First-principles data

TaW2B4 (Immm), (010) surface, 8.0 Å film
functional: DFT (PBEsol)
surface energy σ: 3.7 J/m2

Sc₃IrO₇ (C222₁, no. 20), neutral point defect Scᵢ, 44-atom host supercell, chemical potentials taken from the elemental phases
functional: MACE-MPA-0 (machine-learned potential)
remark: not the ground state
ΔEf: -5.3 eV

Y18AgPd11Cu6 (P31m)
functional: r2SCAN+SOC
density of states N(E) averaged over approximately EF ± 0.4 eV: 0.629 states/eV per atom

hafnium lead carbide MAX phase
functional: hybrid DFT (HSE06)
density of states N(E) averaged over approximately EF ± 0.4 eV: 0.322 states/eV per atom

Ba₂CuO₃ (Immm, no. 71), point defect Ru_Cu, on 1 of 5 sublattice sites
functional: BEEF-vdW
remark: doubtful: it includes the strain energy of another functional's geometry
ΔE_sub: -0.2 eV

La₃RhNi₂Sn₃, (10-10) film, ~13 Å thick, indexed on the ordered crystal's axes
functional: SG4
work function Φ: 2.6 eV

BaNi2Si, (100) film, about 10 Å thick
functional: DFT (r2SCAN)
work function Φ: 2.6 eV

HfRhSn (P6̄2c, no. 190), neutral point defect Sn_Rh (10-fold site), 36-site supercell
functional: hybrid DFT (HSE06)
density of states N(E) averaged over approximately EF ± 0.4 eV: 0.267 states/eV per atom

HgZn₄S₂Te₃ (Cm, no. 8)
functional: DFT (PBEsol)
calculated band-gap energy: 0.4 eV

Hf3PtS8, neutral Pt-on-Hf antisite (site 1 of 2) in a sheet, 36-atom cell
functional: HISS
ionization potential: 7.2 eV

Al6N2P3As (Cm), neutral P vacancy (site 2 of 3), 36-atom cell, from the pure elements
functional: DFT-LDA
remark: doubtful: it includes the strain energy of another functional's geometry
ΔEf: 3.1 eV

In₂AlN₂As (Imm2, no. 44), (100) surface plane, 3.7 Å thick layer
functional: r2SCAN+SOC
electron affinity χ: 3.4 eV

NaAgF₄ (I4/mcm, no. 140), neutral point defect Oᵢ, 24-site supercell
functional: DFT (r2SCAN)
maximum displacement of a host atom from its unrelaxed position: 1.013 Å

LaAu2GaSi (P4/nmm), (100) surface, 6.5 Å film
functional: hybrid DFT (HSE06)
calculated band-gap energy: 0.0 eV

V₅RhPt₄ (P4/mmm, no. 123), (110) surface plane, 7.6 Å thick layer
functional: DFT (r2SCAN)
work function Φ: 4.8 eV

HfFeGe (I4/mmm, no. 139), (001) surface plane, 6.6 Å thick layer
functional: SevenNet-0 (machine-learned potential)
surface energy σ: 1.3 J/m2

Ba₂SeTe (P4/mmm, no. 123), (110) surface plane, 13.5 Å thick layer
functional: DFT (r2SCAN)
electron affinity χ: 2.4 eV

CsRbCa₂Bi₂ (P4mm, no. 99), neutral point defect V_Rb, 24-site supercell
functional: DFT (PBEsol)
calculated width of the largest electronic gap close to EF: 1.011 eV
calculated gap between the highest occupied and lowest unoccupied levels: 0.000 eV

GeS (P3m1), sheet, 1 layer
functional: HSEsol
remark: doubtful
electron affinity χ: 3.9 eV
observed: GeS (Pnma): electron affinity = 4.11 eV (photoemission ionisation energy minus band gap)

ZrTiTe₄ (P2/m, no. 10), point defect Sc_Ti, on 1 of 4 sublattice sites
functional: DFT-LDA
density of states N(E) averaged over approximately EF ± 0.4 eV: 0.377 states/eV per atom

Cu₅Zn₂Al (I4/mmm, no. 139), (100) surface plane, 3.7 Å thick layer
functional: DFT (r2SCAN)
remark: doubtful
work function Φ: 4.3 eV

Rh₃PtGa₂ (P2/m, no. 10), neutral point defect V_Pt, 24-atom host supercell, chemical potentials taken from the elemental phases
functional: PET-OMat-S (machine-learned potential)
ΔEf: 1.6 eV

Sc₃PdO (Cmcm, no. 63), point defect S_O, on 1 of 6 sublattice sites
functional: HSEsol
density of states N(E) averaged over approximately EF ± 0.4 eV: 0.583 states/eV per atom

Pb4SnSeTe4 (I4mm), (110) surface, 9.5 Å film
functional: DFT (r2SCAN)
ionization potential: 4.5 eV

Bi₂Si₂O₇ (C2/m, no. 12), (110) surface plane, 5.6 Å thick layer
functional: SG4
ionization potential: 6.1 eV

Y₂MnPt₃Si₄ (P4̄m2, no. 115), neutral point defect V_Pt (4-fold site), 30-site supercell
functional: DFT (r2SCAN)
density of states N(E) averaged over approximately EF ± 0.4 eV: 0.389 states/eV per atom
spin polarization near the Fermi level: 0.44 %
M_tot per cell: 10.01 Bohr magnetons
largest single-site spin moment (m_max): 3.444 Bohr magnetons

Sr2Rh4Ga3Sn (P-4m2), neutral Sn-on-Rh antisite (site 1 of 3), 30-atom cell, from the pure elements
functional: DFT (r2SCAN)
ΔEf: 1.6 eV

TiWCr₂N₂ (P4mm, no. 99)
functional: PET-OMat-S (machine-learned potential)
K0: 290 GPa

SrAgZn2In (C2), Au substituting for Ag, 1 in 5
functional: DFT (r2SCAN)
density of states N(E) averaged over approximately EF ± 0.4 eV: 0.470 states/eV per atom

gallium vanadate (GaVO₄) (C2/m, no. 12), (001) surface plane, 12.4 Å thick layer
functional: hybrid DFT (HSE06)
average nearest-neighbor distance ⟨dNN⟩: 1.762 Å
extent of the slab's atomic coordinates along the surface normal: 10.79 Å
shortest nearest-neighbor distance: 1.623 Å

Nb₃WAl₂C₂ (P3m1, no. 156), point defect B_C (next to 6 Nb), on 1 of 8 sublattice sites
functional: DFT (r2SCAN)
density of states N(E) averaged over approximately EF ± 0.4 eV: 0.351 states/eV per atom

DyAgTe2 (P-421m), (100) surface, 3.5 Å film
functional: DFT (PBEsol)
average nearest-neighbor distance ⟨dNN⟩: 2.715 Å
extent of the slab's atomic coordinates along the surface normal: 2.911 Å
shortest nearest-neighbor distance: 2.599 Å